Computed values

formula	symmetry	case	theory	result	measured
orthorhombic In$_{5}$P$_{2}$As$_{3}$	Imm2, no. 44	-	r²SCAN	density 5.225 g/cm³; mean distance to the nearest neighbour 2.591 Å; lattice constant a 4.262 Å; lattice constant b 21.32 Å; lattice constant c 6.022 Å; mean distance from the In site to its 4 nearest neighbours 2.610 Å	-
rhombohedral CaV$_{4}$O$_{8}$	R$\bar{3}$m, no. 166	-	GGA-PBEsol	density 3.967 g/cm³; mean distance to the nearest neighbour 1.979 Å; lattice constant a 5.639 Å; lattice constant c 16.96 Å; mean distance from the V site to its 6 nearest neighbours 1.956 Å	-
Ta3Ge2Si4	Fmm2	-	r²SCAN	density 9.816 g/cm³; mean distance to the nearest neighbour 2.691 Å; lattice constant a 4.679 Å; lattice constant b 14.02 Å; lattice constant c 8.259 Å; mean distance from the Ta site to its 10 nearest neighbours 2.721 Å	-
hexagonal ZrNbN$_{2}$	P$\bar{6}$m2, no. 187	-	GGA-PBE	density 7.805 g/cm³; mean distance to the nearest neighbour 2.231 Å; lattice constant a 3.063 Å; lattice constant c 5.556 Å	-
NaCl-type HgTe	-	-	r²SCAN	density 9.615 g/cm³; mean distance to the nearest neighbour 3.049 Å; lattice constant a 6.098 Å; shortest distance from Hg to another atom 3.049 Å	HgTe (F-43m): density = 8.17 g/cm³
tetragonal Pb$_{2}$SnTiO$_{6}$	P4mm, no. 99	-	GGA-PBE	density 7.635 g/cm³; mean distance to the nearest neighbour 2.059 Å; lattice constant a 3.876 Å; lattice constant c 9.802 Å; mean distance from the Sn site to its 5 nearest neighbours 2.053 Å	-
Mn2RuCoGe2	P-6m2	-	GGA-PBEsol	density 9.158 g/cm³; mean distance to the nearest neighbour 2.428 Å; lattice constant a 4.146 Å; lattice constant c 5.057 Å; mean distance from the Ru site to its 11 nearest neighbours 2.593 Å	-
tetragonal Pb$_{2}$ZrHfO$_{6}$	P4/mmm, no. 123	-	GGA-PBE	density 8.933 g/cm³; mean distance to the nearest neighbour 2.252 Å; lattice constant a 5.897 Å; lattice constant c 4.170 Å; mean distance from the Hf site to its 6 nearest neighbours 2.078 Å	-
CoNi	Imma	-	GGA-PBEsol	density 9.432 g/cm³; mean distance to the nearest neighbour 2.443 Å; lattice constant a 4.901 Å; lattice constant b 6.884 Å; lattice constant c 4.910 Å	-
monoclinic ScAlO$_{3}$	Cm, no. 8	-	GGA-PBEsol	density 3.581 g/cm³; mean distance to the nearest neighbour 1.866 Å; lattice constant a 12.51 Å; lattice constant b 3.109 Å; lattice constant c 5.915 Å; β of the conventional cell 104.8 °	ScAlO3 (perovskite, Pnma): density = 4.28 g/cm³
trigonal IrAgCu	P3m1, no. 156	-	GGA-PBEsol	density 14.35 g/cm³; mean distance to the nearest neighbour 2.624 Å; lattice constant a 2.702 Å; lattice constant c 6.657 Å; mean distance from the Ir site to its 12 nearest neighbours 2.715 Å	-
orthorhombic CoAl	Pnma, no. 62	-	r²SCAN	density 5.995 g/cm³; mean distance to the nearest neighbour 2.453 Å; lattice constant a 4.710 Å; lattice constant b 4.082 Å; lattice constant c 4.951 Å; mean distance from the Al site to its 9 nearest neighbours 2.538 Å	CoAl (B2, Pm-3m): density = 6.14 g/cm³ (from lattice parameters)
SnMg	Fm-3m	-	r²SCAN	density 4.549 g/cm³; mean distance to the nearest neighbour 2.966 Å; lattice constant a 5.933 Å; mean distance from the Mg site to its 6 nearest neighbours 2.966 Å	-
cubic V$_{6}$PtPd	Pm$\bar{3}$, no. 200	(001) biaxial strain, ε = +0.75%	GGA-PBEsol	density 9.303 g/cm³; mean distance to the nearest neighbour 2.443 Å; shortest distance from Pd to its first shell of neighbours 2.654 Å; longest distance from Pd to its first shell of neighbours 2.676 Å; strain normal to the (001) plane -0.502 %	-
MgZnO2	P3m1	P3m1 order with 33% unlike pairs	GGA-PBEsol	density 4.259 g/cm³; mean distance to the nearest neighbour 1.973 Å; lattice constant a 3.265 Å; lattice constant c 15.42 Å	-
tetragonal Ba$_{3}$Sn$_{2}$O$_{7}$	I4/mmm, no. 139	-	r²SCAN	density 6.800 g/cm³; mean distance to the nearest neighbour 2.238 Å; lattice constant a 4.152 Å; lattice constant c 21.57 Å; mean distance from the Ba site to its first shell of neighbours 2.871 Å	a = 4.129, c = 21.46 Å (powder)